First-principles data

crystal  symmetry  system  method  remark  magnetic moment [μ_B/atom]  lab value
Cu2Co3  #166  (10-11) face, 8.5 Å film  optB88-vdW  -  0.99  -
Ru2TbP2  #139  (100) face, 4.0 Å film  HISS  doubtful  1.21  -
NaCl-type AmP  -  (001) face, 14.0 Å film  DFT (LDA)  -  3.00  -
β-USi2  P6/mmm  (11-20) surface, 10.0 Å film  PBEsol+SOC  doubtful: differences from other cells or methods may come from unequal k-meshes, smearings or other settings  0.43  -
RhCs4O4  #12  (010) face, 13.2 Å film  DFT-r2SCAN  -  0.33  -
Pd8Fe2Sb  #12  -  DFT-HSE06  -  0.77  -
Ni3PdCo  #160  (11-20) face, 6.3 Å film  DFT (LDA)  -  0.83  -
EuHfS3  Pnma  -  HISS  -  1.40  -
NiAgK2Br6  #148  -  mBEEF  -  0.10  -
MnPt4CoNi3  Imm2  -  DFT-PBEsol  -  0.89  -
Cr6N2AsP  #121  -  WC  -  0.00  -
Ni5Si  #59  -  HSE03  -  0.48  -
ZnFe  #123  (101) face, 10.5 Å film  HISS  doubtful: the cells may be in different spin or electronic states, so their differences needn't come from the stated change  1.50  -
BiMnCuSe3  #11  (100) face, 15.1 Å film  DFT (LDA)  not the ground state  0.83  -
PdIrBaO6  #149  (11-20) face, 5.2 Å film  HSE12s  -  0.11  -
Cu2Ni3Ru2  #160  -  DFT-PBEsol  doubtful  0.09  -
IrCr5  #123  (110) face, 4.0 Å film  optB88-vdW  -  0.00  -
MnAu4Ag  P4/mmm  -  vdW-DF-C09  not the ground state  0.71  -
Sr3Cr2O8  C2  -  DFT-PBEsol  -  0.15  Sr3Cr2O8 (monoclinic, orbitally ordered, C2/c): saturation moment per atom = 0.1515 μB (single crystal, in a saturating field, 1.5 K, pulsed high-field magnetisation)
Hf3MnPd2  P4mm  -  SOGGA  -  0.52  -
PdGdSb  -  (10-10) slab, about 8 Å thick, with Au for the outermost Pd  LDA+U  -  2.42  -
In2Co  #140  (101) face, 6.3 Å film  TASK  doubtful: the cells may differ in a second way, such as a distortion that only some of them made, so their differences needn't come from the stated change  0.49  -
Pt2VMoSe8  #3  2D sheet, 1 layer  rVV10  -  0.08  -
VRh2Ga  I4/mmm  (100) surface, 7.8 Å film  r2SCAN+D3(BJ)-ATM  -  0.23  -
C15 LaCo2  Fd-3m  -  DFT-HSE06  -  0.65  -
ThCr2Si2-type Fe2HoSi2  -  (100) face, 3.9 Å film  v2-sregTM  -  1.47  -
Co3Cr  -  (0001) slab, about 8 Å thick, with Ni for the outermost Co  DFT (LDA)  doubtful  0.04  -
ZrCuF6  #12  -  DFT-HSE06  doubtful  0.12  -
BiIn2IrO8  #65  (010) face, 3.5 Å film  DFT-PBEsol  not the ground state  0.17  -
Ti5FeN6  C2/m  -  DFT-PBEsol  not the ground state  0.32  -
CrMgRbF6  #149  (11-20) face, 5.2 Å film  DFT-PBEsol  -  0.33  -
Ni2Pt  #63  -  DFT-HSE06  -  0.72  -